| Crystal | Symmetry | System | experiment | Method | Remark | Result |
|---|---|---|---|---|---|---|
| Al7N2P3As2 | Imm2 | +3% uniaxial strain along [001], other dimensions held | - | PBEsol | - | mean distance to the nearest neighbour 2.231 Å; shortest distance from N to its first shell of neighbours 2.042 Å; longest distance from N to its first shell of neighbours 2.055 Å |
| SnSi2O6 | C2 | - | - | PBE0@PBE | - | computed smallest direct gap 6.034 eV |
| Lu2YAlO6 | I4/m | constrained to the Lu2ScAlO6 lattice | - | TPSS | - | electron effective mass 0.35 electron masses |
| AgIn | P-6m2 | uniaxial [11-20] strain of +2.25% | - | PBE | - | volume 21.5 Å³ per atom |
| NbOBrI | - | ultrathin sheet, biaxial in-plane strain ε = +3% | - | HSE06@PBE | - | ionization energy 5.53 eV |
| InGa3O6 | R32 | - | - | MACE-MPA-0 (machine-learned potential) | - | volume 10.8 Å³ per atom |
| SrCoCO2 | P4/mmm | - | - | PBEsol | - | density of states within about 0.2 eV of the Fermi level 0.659 states/eV per atom; spin polarisation near the Fermi level -45.36 %; largest spin moment on one atom 0.699 μB |
| KAu3O2 | P-3m1 | - | - | HSE06@PBE | - | computed band gap 2.63 eV |
| Mn2NCl | P3m1 | -1.2% biaxial strain in the (0001) plane | - | PBE | - | volume 13.1 Å³ per atom |
| W2S3Se | - | ultrathin sheet, +3% uniaxial strain along the shortest lattice vector | - | PET-OMat-S (machine-learned potential) | - | energy relative to the unstrained cell 9.573 meV/atom; uniaxial stress, positive in tension 3.316 N/m |
| PtCu4 | Immm | - | - | PBEsol | - | volume 12.2 Å³ per atom |
| NbMoGe2Si2 | F222 | -2.25% axial strain along [100] at fixed cross-section | - | CHGNet 0.3.0 (machine-learned potential) | - | energy relative to the unstrained cell 4.889 meV/atom; uniaxial stress, positive in tension -4.722 GPa |
| Ag2ClI | P4mm | - | - | GFN1-xTB (tight binding) | doubtful: it relaxed to a cell whose proportions differ from the given one's by over 8% | computed smallest direct gap 2.514 eV |
| Hg2SeTe | P-4m2 | uniaxial [001] strain of -4.5% | - | PBE | - | energy relative to the unstrained cell 3.980 meV/atom; uniaxial stress, positive in tension -0.797 GPa |
| CuGeO2 | P4/nmm | - | - | rev-vdW-DF2 | - | volume 13.4 Å³ per atom |
| Mo2SSe2Te | P3m1 | P3m1 ordering, 23% unlike pairs | - | PBE+D3(BJ) | - | volume 20.0 Å³ per atom |
| Na4HgP2 | R-3m | - | volume = 26.32 Å³/atom (diffraction) | LDA | - | volume 24.7 Å³ per atom |
| potassium hexabromoosmate | Fm-3m | uniaxial [001] strain of +1% | - | RPBE | - | magnetic moment 0.22 μB per atom |
| WMoTe4 | P-6m2 | +0.8% (0001) biaxial strain | - | rev-vdW-DF2 | - | strain normal to the (0001) plane -0.394 % |
| Sb2GaP2As | Cm | - | - | PBE | doubtful: the gap is so narrow that the bands may be inverted | hole mass (harmonic mean over directions) 0.339 m_e |
| W3MoSe4Te4 | Pmm2 | uniaxial [001] strain of -1% | - | PBE+D3(BJ) | doubtful | hole mass (harmonic mean over directions) 1.235 m_e |
| Mg2ZnO3 | Immm | - | - | PBEsol | - | electron effective mass 0.29 electron masses |
| VMoN2 | P-6m2 | constrained to the NbMoN2 lattice | - | RPBE | - | density of states within about 0.2 eV of the Fermi level 0.554 states/eV per atom; mean Fermi velocity 2.841 10⁵ m/s |
| YMnBi2 | I4/mmm | +3% (100) biaxial strain | - | MACE-MPA-0 (machine-learned potential) | - | energy relative to the unstrained cell 10.56 meV/atom; mean in-plane stress, positive in tension 2.096 GPa |
| manganese sulfide | P6_3/mmc | - | MnS (α, Fm-3m): ordered moment = 5 μB (for Mn, 4.2 K) | PBEsol | - | largest spin moment on one atom 3.771 μB |
| KMgSb | P4/nmm | - | volume = 31.65 Å³/atom (diffraction) | PET-OMat-S (machine-learned potential) | - | volume 32.6 Å³ per atom |
| Au4Ge3Si3 | P-6m2 | - | - | PBEsol | - | computed band gap 0.00 eV |
| cobalt(II) sulfide | P4/nmm | - | - | PBE+D3(BJ) | - | magnetic moment 0.19 μB per atom |
| CuAlSiSe4 | Ama2 | - | - | r2SCAN | doubtful | density of states within about 0.4 eV of the Fermi level 0.262 states/eV per atom |
| Pb4Sn2Nb2O13 | Imm2 | - | - | PBE | - | computed band gap 1.40 eV |
| Mg2Zn3O5 | Imm2 | - | - | rigid-ion Morse (force field) | - | volume 11.8 Å³ per atom |
| PbCl2 | Fm-3m | +1.5% uniaxial strain along [110] | - | r2SCAN | - | energy relative to the unstrained cell 0.488 meV/atom; uniaxial stress, positive in tension 0.416 GPa |